{"compound": "zinc germanium nitride", "space_group": "R3m", "system": "at 7.5 GPa", "method": "PET-OMat-S (machine-learned potential)", "remark": "without LO-TO splitting", "top zone-centre optical mode [1/cm]": 767, "measured": "ZnGeN2 (Pna21) at ambient pressure: highest zone-centre phonon 785.9 cm⁻¹ (single crystal, polarized micro-Raman)"}
{"compound": "iron platinum", "space_group": "Pm-3m", "method": "PBEsol", "remark": "not the ground state; without LO-TO splitting", "top zone-centre optical mode [1/cm]": 175}
{"compound": "C2CrNb", "space_group": "P-6m2", "method": "PBE", "remark": "without LO-TO splitting", "top zone-centre optical mode [1/cm]": 661}
{"compound": "B1 yttrium arsenide", "method": "LDA", "remark": "without LO-TO splitting", "top zone-centre optical mode [1/cm]": 195}